Formula; Symmetry; Case; measured; Functional; Remark; Result
(100)-oriented rutile HfO2 surface; -; 4.9 Å thick layer; bulk HfO2 (P21/c): band gap = 5.9 eV; HSE06@PBE; -; calculated band gap E_g 5.87 eV
HfVSe4; C2/m; sheet, 1 layer; -; rSCAN; -; "mean density of states in a window of roughly ±0.2 eV centred on E_F 0.288 states/eV per atom; electron spin polarization in an energy window around E_F 66.64 %; maximum site-projected spin moment 1.389 Bohr magnetons"
(110)-oriented zinc blende CTi surface; F-43m; 6.7 Å thick layer; -; PBEsol; -; "avg. NN distance r_NN 1.965 angstrom; vertical distance between the film's topmost and bottommost nuclei 4.822 angstrom; minimum distance between any two atoms 1.956 angstrom"
cubic Al4As3P; Pm-3m; -; -; PBEsol; -; ΔE_f -0.25 eV/atom
RuCuAl4; P4/mmm; Zn substituting for Al, 3.12% Zn; -; PBEsol; -; mean density of states in a window of roughly ±0.4 eV centred on E_F 0.366 states/eV per atom
monoclinic H2LaO4Y; Pm; neutral O vacancy (V_O) (site 1 of 4), 32 atoms per supercell, pure elements as reference; -; MACE-MPA-0 (machine-learned potential); -; E_f 5.38 eV
(010)-oriented monoclinic CaO6V2 surface; C2/m; 5.5 Å thick layer; -; PBE; -; electron affinity χ 4.69 eV
orthorhombic ReS3TeV; Pmn2_1; -; -; PBE+D3(BJ); doubtful: the gap is so narrow that the bands may be inverted; CBM effective mass 0.51 m_e
(010)-oriented monoclinic Cd3Te4Zn surface; Cm; 9.0 Å thick layer; -; PBEsol; -; surface energy 0.24 J m⁻²
BrClGe4P2; -; S replacing Cl (S_Cl) in a sheet, 1/4 substitution; -; PBEsol; -; "a-axis length 3.683 angstrom; unit-cell edge length b 4.377 angstrom; vertical distance between the top and bottom atoms 8.392 angstrom; average of the 2 shortest interatomic distances from the doping site 2.320 angstrom; per-atom area change ΔA/A_0 -1.843 %"
LaLuO3; Pnma; -; -; PBE; -; ΔE_f -3.58 eV/atom
(11-20)-oriented rhombohedral AlGaNP surface; R3m; 7.1 Å thick layer; -; MS2; -; IP 5.65 eV
(100)-oriented tetragonal GeO4Si surface; P-42_1m; 8.7 Å thick layer; -; PBE; -; electron affinity χ 5.54 eV
Cu4SeSO10; Cm; -; -; MACE-MPA-0 (machine-learned potential); -; ΔE_f -0.90 eV/atom
rhombohedral GaTe; R3m; isolated sheet, 2 ML; -; LDA; doubtful; electron affinity χ 4.21 eV
(001)-oriented cubic LuN surface; Fm-3m; 9.5 Å thick layer; -; PBE; -; electron affinity χ 2.97 eV